LaAuSn in P6_3mc
functional: DFT-PBEsol
lattice constant a: 4.752 Å
lattice constant c: 7.745 Å
density: 9.967 g/cm³
mean distance to the nearest neighbour: 2.921 Å
experimental value: a = 4.738, c = 7.863 Å (LiGaGe-type hexagonal, single crystal, 296 K, single-crystal XRD)

Sc3Al2N5 in Immm
functional: DFT-r2SCAN
volume: 10 Å³/atom

NaIBr2 in C2/m
functional: DFT-HSE06
volume: 39 Å³/atom

V4InSnC2 in P-6m2
functional: DFT (LDA)
volume: 13 Å³/atom

MgCu2Ga2S5 in Cm
functional: PET-OMat-S (machine-learned potential)
shear modulus (Hill average): 29.23 GPa
Young's modulus (Hill average): 76.95 GPa
highest zone-centre vibration of the computed cell: 387.6 cm⁻¹
Poisson's ratio (Hill average): 0.316
longitudinal speed of sound in a polycrystal: 5.370 km/s
transverse speed of sound in a polycrystal: 2.784 km/s

Cd4ZnS4Se in R3m
functional: DFT-r2SCAN
static dielectric constant: 9

BaRhCl6 in R-3m
functional: MS0
volume: 26 Å³/atom

MnCuZn6 in P4/mmm
functional: HISS
density of states within about 0.2 eV of the Fermi level: 0.208 states/eV per atom
spin polarisation near the Fermi level: -14.81 %
largest spin moment on one atom: 4.347 μB

ZrTi2Pt3GeSi2 in Cm
functional: PBEsol+DMFT
largest lasting moment of a d shell in the paramagnet: 0.060 μB
largest instantaneous moment of a d shell: 1.570 μB

TiPdIn in P6_3/mmc
functional: MACE-MPA-0 (machine-learned potential)
remark: without LO-TO splitting
highest zone-center phonon frequency: 189 cm-1

RbC in Immm
functional: BEEF-vdW
theoretical smallest direct gap: 3.073 eV

In4TeSe2S in Cm, -4.5% biaxial strain in the (100) plane
functional: DFT (LDA)
energy relative to the unstrained cell: 32.63 meV/atom
mean in-plane stress, positive in tension: -4.321 GPa

MgZn3S2Te2 in C2, ε = +1.6% along [100], all other strain components zero
functional: DFT-HSE06
remark: without LO-TO splitting
highest zone-center phonon frequency: 337 cm-1

CaPb3Ga4O10 in P1
functional: DFT-r2SCAN
hole mass (harmonic mean over directions): 1.553 m_e
shear modulus (Hill average): 47.41 GPa
Young's modulus (Hill average): 125.0 GPa
highest zone-centre vibration of the computed cell: 783.7 cm⁻¹
Poisson's ratio (Hill average): 0.318
longitudinal speed of sound in a polycrystal: 4.823 km/s

Al3B2As5 in Imm2
functional: PET-MAD-S 1.6 (machine-learned potential)
formation energy: -0.2 eV/atom

SnO in Pmn2_1, (001)-plane biaxial strain: -2%
functional: rVV10
energy relative to the unstrained cell: 2.571 meV/atom
mean in-plane stress, positive in tension: -1.061 GPa

Zr3N in R-3c
functional: SG4
density of states within about 0.2 eV of the Fermi level: 0.806 states/eV per atom

chalcopyrite CuGaS2, (001)-plane biaxial strain: +1.5%
functional: DFT-r2SCAN
volume: 19 Å³/atom
experimental value: unstrained CuGaS2 (I-42d): volume = 18.72 Å³/atom (diffraction)

FeCo2Ga in Fm-3m, +1.5% uniaxial strain along [111]
functional: SCAN+rVV10
density of states within about 0.2 eV of the Fermi level: 0.337 states/eV per atom
mean Fermi velocity: 5.390 10⁵ m/s
spin polarisation near the Fermi level: 15.35 %
largest spin moment on one atom: 2.885 μB
energy relative to the unstrained cell: 2.709 meV/atom
uniaxial stress, positive in tension: 5.183 GPa

ordered Cs0.5K0.5H in R3m
functional: DFT-HSE06
theoretical band gap: 3.6 eV

KRhSe2 in P-3m1
functional: r2SCAN+D3(BJ)-ATM
remark: without LO-TO splitting
highest zone-center phonon frequency: 235 cm-1

Bi3S3Te2 in I4/mmm
functional: HSE06+D3(BJ)
density of states within about 0.4 eV of the Fermi level: 0.397 states/eV per atom

L12 PtNi3
functional: PET-OMat-S (machine-learned potential)
remark: without LO-TO splitting
highest zone-center phonon frequency: 255 cm-1

TmBi2O4I in P4/mmm
functional: DFT-HSE06
largest spin moment on one atom: 1.976 μB